Calculated properties

NaZr2N3 in Cm by r2SCAN -> D_calc 5.48 g/cc, cohesive energy Ec 6.03 eV per atom
KHg4 in I4/mmm by r2SCAN -> D_calc 9.19 g/cc, E_compound − E_competing phases 32 meV/atom, cohesive energy Ec 0.74 eV per atom, total DOS at the Fermi energy 0.40 per eV per atom
Na2LiNb3O9 in P3c1 by evGW0 from r2SCAN -> smallest direct gap from eigenvalue self-consistent GW0 5.28 eV
GaBN2 in R-3m by r2SCAN -> maximum eigenvalue of the hole effective-mass tensor 0.869 mₑ, energy separation to the next band at the valence band maximum 2.66 eV
Ag2CdGeS4 in Pmn2_1 by r2SCAN with independent particles and HSE06's gap -> theoretical maximum solar cell efficiency for a film 50 nm thick 7.8 %
NaTaSe2 in P6_3/mmc by HSE06 -> calculated minimum direct energy gap 1.66 eV
NaNdO2 in I4_1/amd by r2SCAN -> formation enthalpy -2.9 eV per atom
NaSr2SbS4 in Cm by r2SCAN -> ion-clamped dielectric constant (r²SCAN) 5.14
Li2InSn in P4/mmm by r2SCAN+rVV10, from the optical spectrum -> free-carrier plasma energy 8.25 eV
PbInTe2 in R-3m by anisotropic Eliashberg theory in PBEsol -> Tc obtained by solving the anisotropic Eliashberg equations 3.3 K
iridium oxide (IrO2) in P4_2/mnm by linear response in PBEsol -> electron-phonon mass enhancement parameter λ 0.16
BaHfCl6 in R-3 by r2SCAN+rVV10 -> formation enthalpy -2.5 eV per atom
spinel magnesium indium sulfide by HSE06 -> calculated band gap 2.8 eV
CaHg2 in P6/mmm by isotropic Eliashberg theory in PBEsol -> Tc (isotropic Migdal–Eliashberg) 0.4 K
cubic potassium perchlorate by r2SCAN+rVV10 -> D_calc 2.30 g/cc, E_compound − E_competing phases 76 meV/atom, cohesive energy Ec 3.00 eV per atom; vs experiment: density = 2.177 g/cm³ (cubic, 613 K, X-ray density, X-ray powder diffraction)
NaPb4S5 in I4/m by PBEsol -> formation enthalpy -0.6 eV per atom
TlSrPS4 in Pnma by r2SCAN+rVV10 -> V/N 25 Å3/atom; vs experiment: volume = 25.50 Å³/atom (293 K, diffraction)
Ag2BaGeSe4 in I222 by r2SCAN -> electron effective mass 0.45 mₑ
Tl2MgF4 in I4/mmm by r2SCAN -> V/N 16 Å3/atom
BaZr2SnO6 in R3m by r2SCAN+rVV10, averaged at 300 K -> average effective mass of holes 1.26 mₑ
LuSF in P213 by r2SCAN -> magnetic moment 0.0 μB/atom
epsilon-vanadyl phosphate in Cc by at 0 K, r2SCAN -> maximum clamped Pockels coefficient r^S 10.63 pm/V, maximum clamped electro-optic figure of merit n³r 88.8 pm/V, largest clamped electro-optic figure of merit n³r/ε with ε along the field 7.67 pm/V
AgWO3(OH)·H2O in P2_1 by HSE06 -> calculated band gap 3.2 eV
PdTa2Se4 in P-3m1 by the learned potential PET-MAD, at its own relaxed structure and not DFT's -> MLIP-relaxed volume 20.62 Å3/atom, formation energy from geometry optimization with a machine learning interatomic potential alone -0.732 eV per atom, energy above the convex hull after relaxation with a machine-learned potential alone 105 meV/atom